Task: estimate the MACE-MPA-0 (machine-learned potential) result for PbSi2Ge3 (space group C222).
Answer: heat of formation 0.17 eV atom⁻¹

Q: What does PET-MAD-S 1.6 (machine-learned potential) give for GaS (space group Fm-3m) (remark: doubtful: it includes the strain energy of another functional's geometry)?
A: The heat of formation is -0.47 eV atom⁻¹.
When GaS (P63/mmc) is measured, the formation enthalpy is -50 kcal/mol (298 K).

Q: What does DFT-LDA give for HfSc2BaO6 (space group R32) (remark: doubtful: it includes the strain energy of another functional's geometry)?
A: The heat of formation is -3.50 eV atom⁻¹.

Task: estimate the r2SCAN meta-GGA result for Ti3AlC (space group Pm-3m) (remark: doubtful: it includes the strain energy of another functional's geometry).
Answer: heat of formation -0.69 eV atom⁻¹

Q: What does DFT-LDA give for In2NP (space group P3m1)?
A: The heat of formation is -0.10 eV atom⁻¹.

Q: What does DFT (PBE) give for LiNiPO4 (space group R-3)?
A: The heat of formation is -1.84 eV atom⁻¹.

Q: What does DFT-LDA give for WVCN (space group Pmm2) (remark: doubtful: it includes the strain energy of another functional's geometry)?
A: The heat of formation is -0.83 eV atom⁻¹.

Task: estimate the MACE-MPA-0 (machine-learned potential) result for AlNiFeRu (space group F-43m).
Answer: heat of formation -0.30 eV atom⁻¹

Task: estimate the DFT (PBE) result for HfBaO2F2 (space group R3m).
Answer: heat of formation -3.36 eV atom⁻¹

Q: What does r2SCAN meta-GGA give for Al2GaScAs4 (space group I4/mmm)?
A: The heat of formation is -0.45 eV atom⁻¹.

Q: What does DFT (PBE) give for W3NbTa2 (space group Cmmm) (remark: doubtful: it includes the strain energy of another functional's geometry)?
A: The heat of formation is -0.05 eV atom⁻¹.

Task: estimate the r2SCAN meta-GGA result for NbTiO4 (space group Cmmm) (remark: doubtful: it includes the strain energy of another functional's geometry).
Answer: heat of formation -3.09 eV atom⁻¹

Task: estimate the DFT (PBEsol) result for ordered Ge0.375Si0.625 (space group Pm).
Answer: heat of formation 0.02 eV atom⁻¹

Q: What does MACE-MPA-0 (machine-learned potential) give for CoMnAs (space group Pmm2)?
A: The heat of formation is -0.18 eV atom⁻¹.

Q: What does DFT (PBEsol) give for AlCdHf4C2 (space group P-6m2) (remark: doubtful: it includes the strain energy of another functional's geometry)?
A: The heat of formation is -0.66 eV atom⁻¹.

Task: estimate the DFT (PBE) result for ordered Ta0.5Nb0.5S2 (space group P-6m2) (remark: doubtful: it includes the strain energy of another functional's geometry).
Answer: heat of formation -1.12 eV atom⁻¹

Task: estimate the r²SCAN+rVV10 result for GaScO3 (space group R32) (remark: doubtful: it includes the strain energy of another functional's geometry).
Answer: heat of formation -3.00 eV atom⁻¹

Task: estimate the revPBE result for TaNbTe8 (space group P422).
Answer: heat of formation -0.29 eV atom⁻¹

Q: What does MACE-MPA-0+D3(BJ) (machine-learned potential) give for 15R-ZnS?
A: The heat of formation is -0.87 eV atom⁻¹.
Experiment gives ZnS (F-43m) a formation enthalpy of -206.1 kJ/mol.

Task: estimate the MACE-MPA-0 (machine-learned potential) result for Ni3CoSi8 (space group P4/mmm).
Answer: heat of formation -0.40 eV atom⁻¹

Q: What does r2SCAN meta-GGA give for AlBSb2 (space group R3m)?
A: The heat of formation is 0.25 eV atom⁻¹.

Q: What does DFT (PBE) give for Pb2NbSnO6 (space group Pmm2) (remark: doubtful: it includes the strain energy of another functional's geometry)?
A: The heat of formation is -1.59 eV atom⁻¹.

Q: What does DFT (PBEsol) give for Li2KBN2 (space group I4/mmm) (remark: doubtful: it includes the strain energy of another functional's geometry)?
A: The heat of formation is -0.78 eV atom⁻¹.

Q: What does MACE-MPA-0 (machine-learned potential) give for cubic CsGeI3?
A: The heat of formation is -0.99 eV atom⁻¹.